Hg2Zn3Te5 in I-4m2
functional: r²SCAN
unit-cell edge length a: 4.437 Å
lattice constant c: 31.73 Å
density ρ: 6.570 g/cm3
mean nearest-neighbor separation: 2.710 Å
smallest first-neighbour distance of tellurium: 2.659 Å
maximum distance from Te to its first-shell neighbors: 2.826 Å

Cd$_4$MgHgBe$_2$Te$_8$ in Imm2, orthorhombic, under +1.2% shear between [001] and [010]
functional: PBE0
computed band gap E$_g$: 2.34 eV

CS$_2$ (carbon disulfide) in P4$_2$/mnm, tetragonal
functional: rVV10
mean atomic volume: 25.6 Å³ per atom

C$_4$Cl$_6$ in C2/m, monoclinic, at 1.5 gigapascals
functional: rVV10
remark: doubtful: two programs disagree under rVV10
CBM effective mass: 1.44 mₑ

Ta$_7$Pd$_6$ in R$\bar{3}$m, rhombohedral
functional: MACE-MPA-0 (machine-learned potential)
incompressibility: 231 GPa

MgMnTeO$_6$ in P312, trigonal, at 2 gigapascals
functional: PBEsol
remark: not the ground state
CBM effective mass: 0.82 mₑ

CH4N2Se in P-421m
functional: DD-r2SCANH
computed band gap E$_g$: 6.32 eV

Hf3Ru2Ni in I4/mmm, I4/mmm order with 56% unlike pairs
functional: MS0
remark: doubtful: it includes the strain energy of another functional's geometry
formation energy per atom: -0.69 eV atom⁻¹

LaAlO$_3$ (lanthanum aluminate) in Pm$\bar{3}$m, cubic, fixed LaGaO$_3$ cell
functional: HSE06
strong-absorption onset (α = 10 μm⁻¹): 5.668 eV
589 nm reflectivity: 11.87 %
n(589 nm): 2.051
absorption index k at 589 nm: 0.000
n(193 nm): 2.721
absorption index k at 193 nm: 0.804
measured: unstrained LaAlO3 (R-3c): refractive index = 2 (at 1240 nm, spectroscopic ellipsometry)

Ga$_4$Al$_2$As$_3$Sb$_3$ in P3m1, trigonal
functional: PBEsol
formation energy per atom: -0.19 eV atom⁻¹

ZrMnPd$_6$ in P4/mmm, tetragonal
functional: r²SCAN
incompressibility: 172 GPa

hemusite (Cu$_6$SnMoS$_8$), under +3.6% shear between [110] and [001]
functional: SG4
computed direct gap E$_g$,dir: 0.576 eV